DFT results

Cr3Te4 (space group C2/m), under biaxial strain of -3% in the (010) plane | GGA-PBE | unit-cell edge length a 13.68 Å | lattice constant b 4.096 Å | unit-cell parameter c 6.762 Å | ρ 6.629 g cm⁻³ | mean nearest-neighbour distance 2.723 Å | minimum distance from Te to its nearest neighbors 2.706 Å [measured: Cr3Te4 (monoclinic, C2/m): a = 14.02, b = 3.94, c = 6.87 Å (powder XRD, on the paper's own axes)]
Nb6GaSn (space group Pm-3) | MACE-MPA-0 (machine-learned potential) | volume 18.3 Å^3/atom
ordered In0.75Al0.25P (space group R3m), under biaxial strain of -2% in the (0001) plane | GFN1-xTB (tight binding) | volume 24.5 Å^3/atom
Sn3S2Se4 (space group R3) | PBE+D3(BJ) | lowest optical phonon frequency at Γ (imaginary shown as negative) 60.57 cm-1